Task: estimate the r²SCAN result for Pd2Pt3Ni2 (space group Fmm2).
Answer: net magnetic moment 0.46 μB per atom

Task: estimate the PBEsol result for ilmenite NiTiO3.
Answer: net magnetic moment 0.40 μB per atom
In experiments on it, the saturation moment per atom is 0.446 μB (in a saturating field, 1.5 K, pulsed-field magnetisation).

Task: estimate the HSE06 result for monoclinic KMnCl3(010) (space group P21/m) (thickness t = 7.8 Å) (remark: not the ground state).
Answer: net magnetic moment 1.00 μB per atom

Q: What does HSE06 give for orthorhombic Co2Si(110) (thickness t = 4.4 Å)?
A: The net magnetic moment is 1.11 μB per atom.

Task: estimate the r²SCAN result for rhombohedral MgZn3V2O8 (space group R-3m).
Answer: net magnetic moment 0.14 μB per atom

Q: What does HSE06 give for hexagonal MoRu4Co(11-20) (space group P-6m2) (thickness t = 8.1 Å)?
A: The net magnetic moment is 0.74 μB per atom.

Task: estimate the HSE06 result for monoclinic PtNi6Zn2(100) (space group C2/m) (thickness t = 7.6 Å).
Answer: net magnetic moment 0.58 μB per atom

Task: estimate the r²SCAN result for orthorhombic MnNi5Zn6(001) (space group Immm) (thickness t = 16.9 Å).
Answer: net magnetic moment 0.31 μB per atom

Q: What does B1WC give for monoclinic CuMgP2O7 (space group C2/c)?
A: The net magnetic moment is 0.09 μB per atom.

Q: What does PBEsol give for monoclinic Ag2Co2TeO6 (space group C2/m)?
A: The net magnetic moment is 0.55 μB per atom.

Q: What does HSEsol give for monoclinic Gd2Ge2O7 (space group C2/m)?
A: The net magnetic moment is 1.27 μB per atom.

Q: What does HSE06 give for hexagonal Ti2Cu3Si(10-10) (space group P63/mmc) (thickness t = 4.2 Å)?
A: The net magnetic moment is 0.72 μB per atom.

Q: What does r²SCAN give for monoclinic Ti2ZrMoTe8 (space group P2/m) (remark: not the ground state)?
A: The net magnetic moment is 0.20 μB per atom.

Task: estimate the HSE06 result for tetragonal Sc3Co2Pd(110) (space group P4/mmm) (thickness t = 8.9 Å).
Answer: net magnetic moment 0.18 μB per atom

Task: estimate the LDA+U result for TaNbVO6 (space group Cm).
Answer: net magnetic moment 0.33 μB per atom

Q: What does PBEsol give for Mn2Ge (space group P-62m)?
A: The net magnetic moment is 1.85 μB per atom.

Q: What does r²SCAN give for the (110) surface of NaReF6 (space group Fm-3m) (8.9 Å film)?
A: The net magnetic moment is 0.25 μB per atom.

Task: estimate the r²SCAN result for rhombohedral Fe2Sb3 (space group R-3c).
Answer: net magnetic moment 0.54 μB per atom

Q: What does HISS give for trigonal TlNiGaF6(11-20) (space group P312) (thickness t = 7.8 Å)?
A: The net magnetic moment is 0.22 μB per atom.

Q: What does PBEsol give for tetragonal CaCoF4(001) (space group I41/a) (thickness t = 5.5 Å)?
A: The net magnetic moment is 0.50 μB per atom.

Task: estimate the HSE06 result for the (001) surface of FePt3Ga (space group C2/c) (8.7 Å film).
Answer: net magnetic moment 0.82 μB per atom

Q: What does EV93 give for the (100) surface of LaVO3 (space group Pnma) (11.0 Å film) (remark: not the ground state)?
A: The net magnetic moment is 0.40 μB per atom.

Task: estimate the r²SCAN result for tetragonal VGeO4(110) (space group I41md) (thickness t = 8.9 Å).
Answer: net magnetic moment 0.17 μB per atom

Q: What does HSE06 give for TiCr2S6 (space group C2/m)?
A: The net magnetic moment is 0.51 μB per atom.

Q: What does rev-vdW-DF2 give for monoclinic Hf2TiVTe8 (space group C2/m)?
A: The net magnetic moment is 0.11 μB per atom.

Task: estimate the PBEsol result for tetragonal Sr2CuCrO3S(100) (space group P4/nmm) (thickness t = 9.7 Å).
Answer: net magnetic moment 0.38 μB per atom

Q: What does WC give for Sc2FeRuCo4C2 (space group I4/mmm)?
A: The net magnetic moment is 0.19 μB per atom.

Q: What does PBEsol give for W2MoVO8 (space group Cmmm) (remark: doubtful)?
A: The net magnetic moment is 0.03 μB per atom.

Q: What does HSE06 give for orthorhombic MnIrCoPb (space group Imm2)?
A: The net magnetic moment is 1.43 μB per atom.

Q: What does PBEsol give for tetragonal VMn2Al5(100) (space group I4/mmm) (thickness t = 3.8 Å) (remark: doubtful)?
A: The net magnetic moment is 0.52 μB per atom.

Task: estimate the HSE12s result for rhombohedral Co2AgCu (space group R3m).
Answer: net magnetic moment 0.99 μB per atom

Task: estimate the HISS result for cubic Cs2NaFeCl6(110) (thickness t = 14.5 Å).
Answer: net magnetic moment 0.50 μB per atom